Simulation summary

| compound | space group | case | theory | remark | result | measured |
|---|---|---|---|---|---|---|
| SrMgH$_{4}$ | P4/mmm, #123 | - | GGA-PBEsol | - | near-Fermi-level density of states (DOS, window half-width ≈ 0.2 eV) 0.061 states/eV per atom | - |
| HfMoCN | P3m1, #156 | - | MACE-MPA-0 (machine-learned potential) | - | incompressibility 249 GPa | - |
| CdSbS2Br | C2/m | +3% uniaxial strain along [100] | r²SCAN | without LO-TO splitting | highest-frequency Γ mode without LO–TO splitting 329 cm⁻¹ | - |
| Tl | P6$_{3}$/mmc, #194 | - | RPBE | - | volume 33.8 A^3/atom | volume 28.04 Å³/atom (5 K, diffraction) |
| LaAlSe3 | I-4m2 | - | GW (G₀W₀@PBE) | - | calculated VBM–CBM gap 1.20 eV | - |
| TiZnGa$_{2}$ | P4/mmm, #123 | +1.5% uniaxial strain along [001], other dimensions held | GGA-PBEsol | - | near-Fermi-level density of states (DOS, window half-width ≈ 0.2 eV) 0.312 states/eV per atom; average electron speed at the Fermi level 6.282 10⁵ m/s | - |
| ReCl$_{6}$ | R$\bar{3}$, #148 | -1% uniaxial strain along [0001] | r²SCAN+rVV10 | - | near-Fermi-level density of states (DOS, window half-width ≈ 0.2 eV) 0.500 states/eV per atom; degree of spin polarisation around E$_{F}$ 99.90 %; highest spin magnetic moment among all atomic sites 0.928 μB; E(ε) − E(0) 0.420 meV/atom; σ (uniaxial, tension positive) -0.407 GPa | - |
| TaTe2 | - | sheet | GGA-PBE | - | near-Fermi-level density of states (DOS, window half-width ≈ 0.2 eV) 0.728 states/eV per atom | - |
| ZrSnSe$_{3}$Te | - | two-dimensional (2D) nanosheet, +3% biaxial strain in its plane | LDA | - | calculated VBM–CBM gap 0.00 eV | - |
| AlGa3O6 | R3 | +3% biaxial strain in the (0001) plane | HSE06@PBE | - | calculated lowest direct band-gap energy E$_{dir}$ 4.027 eV | Al0.5Ga1.5O3 (alloy, monoclinic beta, C2/m): band gap 5.15 eV (film, XPS energy loss onset) |
| ZnHgH3F | Amm2 | - | PBE+D3(BJ) | - | m$_{h}$* (harmonic average over directions) 0.496 m0 | - |
| Al$_{2}$PN | R3m, #160 | - | GGA-PBE | - | softest optical mode frequency at q = 0 (negative if unstable) 151.8 cm⁻¹ | - |
| HfTi3O8 | C222 | +3% biaxial strain in the (010) plane | GGA-PBE | - | calculated lowest direct band-gap energy E$_{dir}$ 2.027 eV | - |
| SnGeS$_{3}$Se | Ima2, #46 | - | PET-OMAD-S (machine-learned potential) | - | volume 21.8 A^3/atom | - |
| R-Nb$_{2}$O$_{5}$ | C2/m, #12 | - | PBE+D3(BJ) | - | calculated lowest direct band-gap energy E$_{dir}$ 2.893 eV | Nb2O5 (orthorhombic, Pbam): band gap 3.5 eV |
| half-Heusler HfPtGe | F$\bar{4}$3m, #216 | - | GGA-PBE | - | volume 19.6 A^3/atom | - |